Calculated properties

Formula  Space group  System  Theory  Volume [Å³ per atom]  expt.
Au3AsTe4  I-42m  +1.5% biaxial strain in the (001) plane  r2SCAN+D4  30  -
Ga2AsP  P-4m2  3 + 3 superlattice  DFT-r2SCAN  21  -
PdV₂  Fd-3m, no. 227  -  SCAN+rVV10  13  -
MgSc3O  Pm-3m  -  DFT (LDA)  17  -
NiPtSe₄  C2/m, no. 12  -  r2SCAN+D3(BJ)  19  -
NiHf₃  P4/mmm, no. 123  -  MACE-MPA-0 (machine-learned potential)  19  -
Rh₉VTi₂  P-3m1, no. 164  -  HSE12s  13  -
ordered In₀.₂₅Al₀.₇₅P₀.₅As₀.₅  Amm2, no. 38  -  DFT (LDA)  22  -
ordered Ba₀.₅Ca₀.₅ZnSi  P-3m1, no. 164  -  DFT-PBEsol  23  -
ZrSi  F-43m  -  optPBE-vdW  29  ZrSi (Cmcm): volume 17.49 Å³/atom (diffraction)
zinc-blende BeSe  -  -  GFN1-xTB (tight binding)  17  -
rock-salt InAs  -  -1.5% uniaxial strain along [110]  PET-MAD-S 1.6 (machine-learned potential)  23  unstrained InAs (F-43m): volume 27.79 Å³/atom (diffraction)
ordered Cd₀.₂₅Zn₀.₇₅S  Amm2, no. 38  -  DFT-r2SCAN  21  -
CuRuMo₃Nb₃  Pmm2, no. 25  -  DFT-PBEsol  16  -
NiSi₂  I4/mcm, no. 140  -  DFT-PBEsol  12  NiSi2 (Fm-3m): volume 13.17 Å³/atom (diffraction)
Nb₂SrBa₃O₉  P-3m1, no. 164  +3% uniaxial strain along [11-20]  MACE-MPA-0 (machine-learned potential)  17  unstrained Nb2SrBa3O9 (P63/mmc): volume 16.33 Å³/atom (diffraction)
TiNbGe  I4/mmm, no. 139  -  HSE12s  16  -
IrAgK₂H₆  P-3m1, no. 164  -  rev-vdW-DF2  15  -
ordered SnSi₁.₅Ge₀.₅C₂  R3m, no. 160  at 6 GPa  PET-OMat-S (machine-learned potential)  14  -
PbSr₆O₈  Fm-3m, no. 225  -  DFT-PBEsol  17  -
rhombohedral TiBaO₃  R3m, no. 160  at 16 GPa  vdW-DF-cx  12  TiBaO3 (R3m) at ambient pressure: volume 12.84 Å³/atom (diffraction)
InCoSi  P2₁/m, no. 11  -  MACE-MPA-0 (machine-learned potential)  16  -
ordered BeSn₀.₅Ge₀.₅PAs  C2, no. 5  -  DFT-r2SCAN  20  -
ZrVAl2  I4/mmm  -  DFT-HSE06  17  -